Computed values

| Crystal | Symmetry | Case | Method | Remark | Result | experiment |
|---|---|---|---|---|---|---|
| Sr2ZrTiO6 | I4/m | on the lattice of Sr2HfZrO6 | GGA-PBE | - | mean distance to the nearest neighbour 2.173 Å; mean distance from the Ti site to its 6 nearest neighbours 2.023 Å | - |
| LiRhCuBi | F-43m | - | GGA-PBE | - | density of states within about 0.2 eV of the Fermi level 0.644 states/eV per atom; mean Fermi velocity 4.682 10⁵ m/s | - |
| SnPbCs2Br6 | P4/mmm, tetragonal | -1.2% (110) biaxial strain | PET-OMat-S (machine-learned potential) | - | volume 41.7 Å³/atom | - |
| ordered ScIn0.5Ga0.5Se3 | R3, rhombohedral | +2% biaxial (0001) strain at constant perpendicular cell length | GGA-PBEsol | doubtful: the gap is so narrow that the bands may be inverted | electron effective mass 0.42 m_e | - |
| V4WCN4 | P3m1 | - | PET-OMat-S (machine-learned potential) | without LO-TO splitting | highest zone-center phonon 711 cm-1 | - |
| CoFeMn2 | P4/mmm, tetragonal | [001] axis strained uniaxially by +2% | revPBE | - | volume 11.8 Å³/atom | - |
| Sr2FeO3Cl | P4/nmm | +3% uniaxial strain along [110], other dimensions held | GGA-PBEsol | - | largest spin moment on one atom 3.518 μB; energy relative to the unstrained cell 7.069 meV/atom; uniaxial stress, positive in tension 5.141 GPa | Sr2FeO3Cl (P4/nmm): ordered moment = 3.93 μB (for Fe, at 4 K, by neutron diffraction, on a powder) |
| ZrPtS4 | P2/m | - | PBE+D3(BJ) | - | shortest distance from Zr to its first shell of neighbours 2.543 Å; longest distance from Zr to its first shell of neighbours 2.553 Å | - |
| ordered TiS0.2SeTe0.8 | P3m1, trigonal | - | PBE+D3(BJ) | - | volume 22.3 Å³/atom | - |
| InGaO3 | R-3 | +1% biaxial strain in the (0001) plane | HSE06@PBE | - | calculated band gap 3.14 eV | unstrained InGaO3 (β-Ga2O3 type, C2/m): band gap = 3.3 eV (approximate) |
| CrNaO2 | C2/m, monoclinic | - | GGA-PBEsol | - | volume 10.0 Å³/atom | - |
| TiTaWN3 | Pm | at 3 GPa | MACE-MPA-0 (machine-learned potential) | - | volume 10.1 Å³/atom | - |
| GaMg3N | Pm-3m, cubic | - | PET-MAD-S 1.6 (machine-learned potential) | - | shear modulus (Hill average) 49.20 GPa; Young's modulus (Hill average) 120.6 GPa; elastic constant C11 115.9 GPa; elastic constant C12 51.98 GPa; elastic constant C44 65.72 GPa; Poisson's ratio (Hill average) 0.226 | - |
| ZrGe3O8 | P2/m, monoclinic | - | GGA-PBE | - | mean distance from the Ge site to its 6 nearest neighbours 1.936 Å | - |
| SnNiCuAu | Pmn21, orthorhombic | - | rev-vdW-DF2 | - | formation energy -0.07 eV/atom | - |
| pyrite-type IrO2 | - | - | MACE-MPA-0 (machine-learned potential) | - | bulk modulus 262 GPa | - |